Calculated properties

Compound; Space group; System; Method; Remark; Result; expt.
La6In2CO; P4/mmm; -; RPBE; -; density of states within about 0.4 eV of the Fermi level 0.639 states/eV per atom; -
TaVO5; P21/m; 2D sheet, number of layers: 1; PBE+D3(BJ); -; cleavage energy 0.42 J/m2; -
Li2TaNbO6; R3; V_{Nb}× defect, simulation box of 40 atoms; mBJ; -; "net spin moment of the cell 5 μB; largest spin moment on one atom 0.901 μB"; -
orthorhombic GeS; Pnma; sheet, 2 layers; optB86b-vdW; -; ionization energy 5.06 eV; GeS (orthorhombic layered, Pnma): ionisation energy 5.74 eV (XPS)
zinc-blende SiC; -; Sn_{Si} defect, 1-in-16 replacement; WC; doubtful: it includes the strain energy of another functional's geometry; substitution energy 2.82 eV; -
YScAl4N6; Cm; C substituting for N (site 2 of 4), 1 in 18; DFT (PBE); -; "net spin moment of the cell 1 μB; largest spin moment on one atom 0.671 μB"; -
Ru2ZnGe; P4/mmm; (110) surface, 4.2 Å thick film; r2SCAN+rVV10; doubtful: it includes the strain energy of another functional's geometry; surface energy 2.13 J/m2; -
TiGeO4; Immm; -; DFT (LDA); -; energy of formation -2.58 eV/atom; -
InSe; R3m; 2D sheet, number of layers: 1; PBE+D3; -; ionization energy 5.98 eV; -
Pt3Ni5Si8; Pm; Mn_{Ni} defect (site 5 of 5), 1-in-10 replacement; DFT (LDA); -; density of states within about 0.4 eV of the Fermi level 0.313 states/eV per atom; -
In; I4/mmm; (110) surface, 12.2 Å thick film; DFT (PBE); doubtful; density of states within about 0.2 eV of the Fermi level 0.540 states/eV per atom; -
TiMoN2; P-3m1; (10-10) surface, 9.9 Å thick film; PET-MAD-S 1.6 (machine-learned potential); -; surface energy 1.92 J/m2; -
Sc2AlInN4; Pmm2; -; MACE-MPA-0+D3(BJ) (machine-learned potential); doubtful: the cell and its end members may not have kept one structure; energy of mixing from ScInN2 and ScAlN2 in the Pmmn structure 42.90 meV/atom; -
Zn3In2Te6; P3m1; Hg_{In} defect (4-fold site), 1-in-6 replacement; DFT (PBEsol); doubtful: it includes the strain energy of another functional's geometry; substitution energy 0.29 eV; -
B2 CoAl; Pm-3m; Co_{Al}× defect, simulation box of 32 atoms; DFT (r2SCAN); -; "density of states within about 0.4 eV of the Fermi level 0.418 states/eV per atom; spin polarisation near the Fermi level 29.52 %; net spin moment of the cell 6.383 μB; largest spin moment on one atom 2.127 μB"; -
TaSi2; I4/mmm; (001) surface, 8.2 Å thick film; DFT (PBE); doubtful: it includes the strain energy of another functional's geometry; surface energy 1.96 J/m2; -
NaMo3Se3; P63/m; (0001) surface, 4.5 Å thick film; DFT (PBE); -; "mean distance to the nearest neighbour 2.644 Å; distance between the film's outermost nuclei 2.316 Å; shortest distance between two atoms 2.559 Å"; -
TiW2ReS8; Pmm2; -; PET-OMAD-S (machine-learned potential); doubtful: it includes the strain energy of another functional's geometry; energy of formation -0.85 eV/atom; -
WMo3Se2Te6; P-6m2; I_{Se} defect, 1-in-6 replacement; PET-OMat-S (machine-learned potential); doubtful: it includes the strain energy of another functional's geometry; substitution energy 1.00 eV; -
C49 ZrSi2; -; (001) surface, 3.7 Å thick film; r2SCAN+rVV10; -; work function 4.24 eV; ZrSi2 (Cmcm): work function 3.9 eV (approximate mid-value of reported values)
HfZrSe4; -; 2D sheet; DFT (PBE); -; "lattice constant a 3.784 Å; lattice constant b 6.555 Å; mean distance to the nearest neighbour 2.690 Å; height between the outermost atoms 3.159 Å; mean distance from Se to its 3 nearest neighbours 2.695 Å"; -
Ga4AlAs4Sb; Cm; -; DFT (PBEsol); -; calculated smallest direct gap 0.310 eV; -
Fe2SSe; P21/m; 2D sheet, N = 3 layers; r2SCAN+rVV10; doubtful; work function 4.76 eV; -
ScInSb2Te6; -; In_{Sb}× defect (site 1 of 2) in a sheet, simulation box of 20 atoms; DFT (PBEsol); -; "calculated widest gap near the Fermi level 0.240 eV; calculated gap between filled and empty levels 0.240 eV"; -
BaSrF2I2; -; sheet; PBE+D3(BJ); -; calculated band gap 4.46 eV; -
TlGaSeTe; -; As_{Te} defect in a sheet, doped with 25% arsenic; DFT (PBEsol); doubtful; work function 4.96 eV; -
Bi2Te3; -; Bi_{Te}× defect (6-fold site) in a sheet, simulation box of 35 atoms; DFT (PBEsol); -; work function 5.22 eV; -
CoB; Pnma; (001) surface, 3.9 Å thick film; DFT (r2SCAN); doubtful: it includes the strain energy of another functional's geometry; surface energy 3.28 J/m2; -
CsRbCl2; P4/mmm; (110) surface, 10.1 Å thick film; DFT (PBEsol); -; "mean distance to the nearest neighbour 3.301 Å; distance between the film's outermost nuclei 6.863 Å; shortest distance between two atoms 3.236 Å"; -
CuPt-ordered Ga2AsSb; R3m; (11-20) surface, 8.3 Å thick film; DFT (PBEsol); -; "mean distance to the nearest neighbour 2.502 Å; distance between the film's outermost nuclei 7.184 Å; shortest distance between two atoms 2.448 Å"; -
CoPdNi; P3m1; (11-20) surface, 6.6 Å thick film; MACE-MPA-0 (machine-learned potential); -; surface energy 1.80 J/m2; -
Au2AgSn; Cmcm; -; optB86b-vdW; -; density of states within about 0.2 eV of the Fermi level 0.299 states/eV per atom; -